Computed values

As measured, Ti2SrBaO6 (alloy, Pm-3m) has a smallest direct gap of 3.96 eV (film, optical transmittance). According to LDA, rhombohedral Ti2SrBaO6 in R3m, rhombohedral has a calculated minimum direct energy gap of 2.079 eV.
At the HSE06+D3(BJ) level, trigonal Sn2ZrHf2S10 in P-3m1, trigonal (on the lattice of Hf2ZrSn2Se10) shows a calculated minimum direct energy gap of 2.459 eV.
At the QSGW level, trigonal Al2ScLaO6 in P-3m1, trigonal (+1.5% uniaxial strain along [11-20]) shows a calculated minimum direct energy gap of 6.969 eV and a median optical transition energy of 12.87 eV.
According to TASK, orthorhombic NbKO3 in Amm2, orthorhombic (at 10 GPa) has a calculated minimum direct energy gap of 3.482 eV.
At the DSH level, rhombohedral WLiNa2O3H3 in R3, rhombohedral shows a calculated minimum direct energy gap of 6.406 eV.
According to HSE06+D3(BJ), triclinic C20H10N2 in P-1, triclinic (at 4.5 GPa) has a calculated minimum direct energy gap of 1.177 eV and an orientationally averaged effective hole mass (harmonic average) of 1.941 m_0.
According to HSE06, monoclinic Pt2HfSe6 in C2/m, monoclinic has a calculated minimum direct energy gap of 1.490 eV.
According to GW (G₀W₀@HSE06), AgAl3In2Se8 in P-4 has a calculated minimum direct energy gap of 2.405 eV and a median optical transition energy of 6.838 eV.